Compound & Space group & System & Theory & Remark & Result & measured \\
\hline
palladium nickel platinum oxide PdNiPt₂O₆ & #65 & - & PBE+U & - & lattice parameter along the a axis 7.185 Å; b 9.973 Å; lattice parameter c 3.186 Å & - \\
chromium tungsten molybdenum nitride Cr₂WMoN₄ & #156 & - & DFT-PBEsol & doubtful & lattice parameter along the a axis 2.773 Å; lattice parameter c 21.54 Å; D_calc 10.18 g cm⁻³; ⟨dNN⟩ 2.065 Å; shortest bond length from Mo to its first coordination sphere 2.143 Å; distance from Mo to its farthest first-shell neighbor 2.217 Å & - \\
Ca2TiNbO6 & P4/mmm & - & DFT-PBE & - & lattice parameter along the a axis 3.958 Å; lattice parameter c 7.921 Å; D_calc 4.240 g cm⁻³; ⟨dNN⟩ 2.110 Å & - \\
Hf₉Re₄Fe intermetallic & #194 & - & DFT-PBE & - & lattice parameter along the a axis 8.553 Å; lattice parameter c 8.474 Å & - \\
shandite-type Sn₂Co₃S₂ & - & spins ferromagnetic & DFT-PBE & - & lattice parameter along the a axis 5.386 Å; lattice parameter c 13.18 Å; D_calc 7.199 g cm⁻³; ⟨dNN⟩ 2.312 Å & Sn2Co3S2 (R-3m): a = 5.357, c = 13.127 Å (diffraction); Sn2Co3S2 (rhombohedral, R-3m): density 7.25 g/cm³ (298 K, calculated from X-ray cell) \\
IrCo₅ intermetallic & #38 & at 1.5 GPa & DFT-PBE & - & lattice parameter along the a axis 4.087 Å; b 2.571 Å; lattice parameter c 13.13 Å; D_calc 11.72 g cm⁻³; ⟨dNN⟩ 2.482 Å; shortest bond length from Ir to its first coordination sphere 2.529 Å & - \\
strontium zirconium tin oxide Sr₂ZrSnO₆ & #87 & -0.75% biaxial strain in the (001) plane & DFT-r2SCAN & - & lattice parameter along the a axis 5.699 Å; lattice parameter c 8.315 Å; D_calc 5.916 g cm⁻³; ⟨dNN⟩ 2.167 Å; shortest bond length from O to its first coordination sphere 2.047 Å; distance from O to its farthest first-shell neighbor 2.089 Å & - \\
RuCo4Cu & C2/m & +2.4% uniaxial strain along [100] & DFT-PBE & - & lattice parameter along the a axis 8.682 Å; b 2.552 Å; lattice parameter c 7.009 Å; D_calc 9.442 g cm⁻³; ⟨dNN⟩ 2.490 Å; shortest bond length from Ru to its first coordination sphere 2.548 Å & - \\
LiCrS2 & C2/m & +0.8% biaxial strain in the (001) plane & DFT-PBEsol & - & lattice parameter along the a axis 5.866 Å; b 3.470 Å; lattice parameter c 5.929 Å; D_calc 3.387 g cm⁻³; ⟨dNN⟩ 2.425 Å; shortest bond length from S to its first coordination sphere 2.384 Å & unstrained LiCrS2 (ordered NiAs type, P-3m1): density 3.26 g/cm³ (X-ray density, X-ray diffraction) \\
CuSbTe₂ & #160 & - & DFT-PBE & - & lattice parameter along the a axis 4.419 Å; lattice parameter c 23.13 Å; D_calc 5.611 g cm⁻³; ⟨dNN⟩ 2.709 Å & - \\
In5Ga2Sb7 & R3m & - & DFT-PBEsol & - & lattice parameter along the a axis 4.534 Å; lattice parameter c 77.69 Å; D_calc 5.640 g cm⁻³; ⟨dNN⟩ 2.754 Å & - \\
BiMgSbSe₄ & #12 & +2% uniaxial strain along [100] & DFT-PBE & - & lattice parameter along the a axis 13.74 Å; b 4.052 Å; lattice parameter c 15.89 Å; D_calc 5.586 g cm⁻³; ⟨dNN⟩ 2.705 Å; shortest bond length from Se to its first coordination sphere 2.635 Å & - \\